DFT results

BaSrLiReO6 (F-43m) by LDA => B0 117 GPa
CaCdF4 (Pmmn) by PBEsol+D3 => lowest zone-center optical phonon frequency (negative if imaginary) 93.52 1/cm
rocksalt PbSe(001) slab (Fm-3m, cubic), 15.5 Å thick layer by HSE06@PBE => CBM depth below vacuum 3.67 eV; vs experimental value: PbSe (Fm-3m): electron affinity = 4.2 eV
hexagonal KSrCO3F (P-6m2, hexagonal), point defect P_O, on 1 of 18 sublattice sites by HSE06@PBE => computed largest Eg near the Fermi energy 2.215 eV, computed HOMO-LUMO energy gap ΔEHL 1.877 eV, net spin magnetic moment per cell 1 μB, maximum atom-resolved spin moment 0.291 μB; vs experimental value: undoped KSrCO3F (P-6m2): optical gap = 6.36 eV (single crystal, UV transmission cut-off wavelength)